DFT results

- Au3K2 (Immm), (100) surface plane, 4.8 Å film: optB86b-vdW (remark: doubtful) N(E) within ~0.2 eV of EF 0.299 states/eV per atom
- MgO4Zn3 (Amm2): HSE06@PBE theoretical smallest direct gap 3.108 eV; vs experiment: Mg0.25Zn0.75O (alloy, wurtzite, P63mc): band gap 3.8 eV (film, 300 K, optical absorption)